Simulation summary

tetragonal In4 N2 P1 Sb1 (I-4, No. 82) by MVS => calculated bandgap energy 0.4 eV
trigonal Ga2 La1 Pd2 Sc1 (P-3m1, No. 164) by r2SCAN => calculated bandgap energy 0.0 eV
orthorhombic Co3 Fe3 Mn1 Pt1 (Pmm2, No. 25), 1 + 1 superlattice by PBEsol+DMFT => calculated bandgap energy 0.0 eV
rhombohedral Ge1 Li2 Lu2 Pd2 Si1 (R3m, No. 160), 2 + 2 superlattice by HSE06 => calculated bandgap energy 0.6 eV
tetragonal Ca1 Co2 Ge1 Si1 (I4mm, No. 107) by HSE12s => calculated bandgap energy 0.0 eV
BaTaO3 (Pm-3m) by BEEF-vdW => calculated bandgap energy 0.0 eV
KGdS2 (R-3m) by TPSSh => calculated bandgap energy 2.7 eV; vs measured: KGdS2 (R-3m): band gap = 3.76 eV (doped, band edge in photoluminescence excitation)
BaCaZn2Bi2H2 (Pm), 1 + 1 superlattice by GLLB-SC => calculated bandgap energy 0.6 eV
Sn2SeS (Pm), 1 + 1 superlattice by evGW0@r2SCAN => calculated bandgap energy 0.6 eV
tetragonal Ce1 S4 Zr1 (P4/nmm, No. 129), 2 + 2 superlattice by HSE06 => calculated bandgap energy 0.7 eV
BSe, sheet by rVV10 => calculated bandgap energy 2.6 eV
tetragonal Ru3 Ta2 Ti2 W1 (P4mm, No. 99), 2 + 2 superlattice by HSE06 => calculated bandgap energy 0.0 eV
MnMoIr6 (P-6m2), 1 + 1 superlattice by WC => calculated bandgap energy 0.0 eV
trigonal Be1 Ca2 H2 Mg1 Sb2 (P3m1, No. 156), 3 + 3 superlattice by CAM-B3LYP (remark: doubtful: the k-mesh, or the interpolation on it, may be too coarse) => calculated bandgap energy 4.0 eV
silicon(IV) sulfide, 2D form, two layers, turned 180°, S over a deeper S by LDA => calculated bandgap energy 1.2 eV
MgHfZrPd (P4mm) by HSE06 => calculated bandgap energy 0.0 eV
Po3Bi2, sheet, two layers, turned 180°, Po over a deeper Po by r2SCAN+D3(BJ) => calculated bandgap energy 0.4 eV
orthorhombic Cr2 Re1 Ta4 W1 (Pmm2, No. 25) by LDA => calculated bandgap energy 0.0 eV
MnFeIr4Co2 (Pmmm), 1 + 1 superlattice by HSE06 => calculated bandgap energy 0.0 eV
orthorhombic Ca1 Pb2 Se3 (Immm, No. 71) by M08-SO => calculated bandgap energy 3.4 eV
tetragonal Au1 Mg1 Pt1 Ta1 (P4mm, No. 99), 3 + 3 superlattice by HSE06 => calculated bandgap energy 0.0 eV
monoclinic F2 S1 Sc2 Se1 (P21/m, No. 11), 2 + 2 superlattice by HISS+SOC => calculated bandgap energy 1.7 eV
tetragonal ordered Si0.5Sn0.25Ge0.25 (P-4m2, No. 115), 3 + 3 superlattice by PBEsol (remark: doubtful: the gap is so narrow that the bands may be crossed or inverted) => calculated bandgap energy 0.1 eV
GaPO4 (I-4) by DSH => calculated bandgap energy 9.8 eV; vs measured: GaPO4 (P3121): band gap = 7.1 eV
SnGeO4 (Cmmm) by DD-RSH-CAM => calculated bandgap energy 4.3 eV
4H-tin(IV) selenide by revM11 => calculated bandgap energy 5.4 eV; vs measured: SnSe2 (trigonal, P-3m1): band gap = 0.97 eV
ZrNbCN (Pmma) by r2SCAN-L => calculated bandgap energy 0.0 eV
tetragonal Co1 Pb1 Sn1 (P4/mbm, No. 127), 1 + 1 superlattice by HSE06 => calculated bandgap energy 0.0 eV
tetragonal Ca1 Ge2 N2 Sr1 (P4mm, No. 99), 1 + 1 superlattice by r2SCAN => calculated bandgap energy 0.0 eV
SnSiO4 (I-4m2) by r2SCAN => calculated bandgap energy 2.8 eV
trigonal Mo2 Nb1 (P-3m1, No. 164) by WC => calculated bandgap energy 0.0 eV
RbTlK2Cd2O4 (P4mm), 2 + 2 superlattice by HSE03 => calculated bandgap energy 1.1 eV